{"compound": "Li3AlGa2S6", "space_group": "C2", "system": "sheet, 3 layers", "method": "DFT (LDA)", "E_vac − E_CBM [eV]": 4.87}
{"compound": "Al₂NP", "space_group": "No. 156", "system": "(112̄0) surface, thickness t = 6.9 Å", "method": "PBEsol+D3", "E_vac − E_CBM [eV]": 3.82}
{"compound": "Ag₃PS₄", "space_group": "No. 31", "system": "(100) surface, thickness t = 7.5 Å", "method": "PBE+D3(BJ)", "E_vac − E_CBM [eV]": 3.66}
{"compound": "Zr₂Hf₂Se₅S₃", "system": "sheet", "method": "hybrid DFT (HSE06)", "E_vac − E_CBM [eV]": 4.93}
{"compound": "In3GaP2As2", "space_group": "Cm", "system": "(010) surface, 8.3 Å film", "method": "DFT (PBEsol)", "E_vac − E_CBM [eV]": 3.94}
{"compound": "hexagonal GaInO₃", "space_group": "No. 194", "system": "(101̄0) surface, thickness t = 8.6 Å", "method": "DFT (PBEsol)", "E_vac − E_CBM [eV]": 5.02}
{"compound": "Al₂CaGe₂", "space_group": "No. 164", "system": "(112̄0) surface, thickness t = 4.2 Å", "method": "PBEsol+D3(BJ)", "E_vac − E_CBM [eV]": 3.62}
{"compound": "Bi₂Sb₂SeSTe₄", "system": "sheet", "method": "DFT (PBE)", "remark": "doubtful", "E_vac − E_CBM [eV]": 4.94}
{"compound": "SnHfO₄", "space_group": "No. 65", "system": "(100) surface, thickness t = 10.2 Å", "method": "DFT (PBEsol)", "E_vac − E_CBM [eV]": 6.16}
{"compound": "alpha-cristobalite GeO2", "space_group": "P41212", "system": "(001) surface, 9.1 Å film", "method": "DFT (PBE)", "E_vac − E_CBM [eV]": 6.01}
{"compound": "SnZrS₄", "space_group": "No. 74", "system": "(110) surface, thickness t = 7.6 Å", "method": "DFT (PBE)", "E_vac − E_CBM [eV]": 5.45}
{"compound": "alpha-quartz SiO₂", "system": "(0001) surface, thickness t = 9.1 Å", "expt.": "SiO2 (amorphous): electron affinity 0.9 eV (300 K, approximate)", "method": "HSE06@PBE", "E_vac − E_CBM [eV]": 4.12}
{"compound": "NaCl-type SrTe", "system": "(110) surface, thickness t = 18.7 Å", "expt.": "SrTe (Fm-3m): electron affinity 2.4 eV (temperature dependence of conductivity and thermionic emission)", "method": "r²SCAN+D4", "E_vac − E_CBM [eV]": 2.54}
{"compound": "GeSi₅", "space_group": "No. 156", "system": "(112̄0) surface, slab thickness 7.8 Å, H-passivated", "method": "optB88-vdW", "E_vac − E_CBM [eV]": 3.65}
{"compound": "MgSiN₂", "space_group": "No. 156", "system": "(112̄0) surface, thickness t = 6.2 Å", "method": "HSE06@PBE", "E_vac − E_CBM [eV]": 2.67}
{"compound": "GaInSb₂", "space_group": "No. 156", "system": "(112̄0) surface, thickness t = 8.9 Å", "method": "DFT (LDA)", "E_vac − E_CBM [eV]": 4.00}